DFT results

Q: What does hybrid DFT (HSE06) give for a Ge_Sn center (site 1 of 2) in AgCu4Ni8Sn3 (space group Pmmm) (1/6 substitution) (remark: doubtful: it includes the strain energy of another functional's geometry)?
A: The energy of substitution is -0.20 eV.

Task: estimate the HISS result for LaRh2Zn3 (space group P6/mmm).
Answer: N(E) within ~0.4 eV of EF 0.363 states/eV per atom

Task: estimate the hybrid DFT (HSE06) result for a neutral In vacancy (11-fold site) in CuIn2 (space group I41/acd) (24-atom cell, Cu-rich) (remark: doubtful: it includes the strain energy of another functional's geometry).
Answer: formation enthalpy 0.90 eV

Task: estimate the MS1 result for AsNi2PRh2 (space group P4mm).
Answer: N(E) within ~0.4 eV of EF 0.199 states/eV per atom

Q: What does DFT (r2SCAN) give for an AsCdInS(11-20) slab (space group R3m) (6.3 Å thick layer)?
A: The EA is 4.06 eV.

Q: What does MACE-MPA-0 (machine-learned potential) give for Ba3CaO6Sr2 (space group C2)?
A: The formation energy per atom is -2.71 eV per atom.

Task: estimate the DFT (LDA) result for a NbO8TiW2(010) slab (space group Cmm2) (6.9 Å thick layer).
Answer: work function Φ 5.20 eV

Task: estimate the PET-OMat-S (machine-learned potential) result for ordered ZrTe0.5Se0.5 (space group Amm2).
Answer: arithmetic mean of the Voigt and Reuss shear moduli 57.38 GPa, Young's modulus (Voigt–Reuss–Hill average) 143.5 GPa, maximum phonon frequency at Γ (simulation cell) 212.5 cm⁻¹, ΔH_mix relative to ZrTe (P63/mmc) and ZrSe (P63/mmc) 33.44 meV atom⁻¹, polycrystalline Poisson's ratio ν (Hill average) 0.251 and longitudinal sound speed in the polycrystalline material 4.859 km s⁻¹

Q: What does DFT-PBEsol give for ordered Hf0.5Zr0.5B2 (space group P6/mmm)?
A: The computed bandgap is 0.00 eV.

Q: What does optB88-vdW give for a Mo2Nb3W(010) slab (space group Cm) (9.6 Å thick layer)?
A: The N(E) within ~0.2 eV of EF is 1.081 states/eV per atom.

Q: What does hybrid DFT (HSE06) give for a Ba2Br2HgO2(010) slab (space group C2/m) (8.5 Å thick layer)?
A: The EA is 1.66 eV.

Task: estimate the DFT-PBEsol result for DyAl2Si2 (space group P-3m1) (remark: not the ground state).
Answer: unit cell dimension a 4.143 Å, cell length c 6.603 Å, calculated density 4.613 g cm⁻³, mean nearest-neighbour (NN) spacing 2.577 Å and shortest interatomic distance 2.490 Å
Experimentally, it has a = 4.185, c = 6.569 Å (diffraction).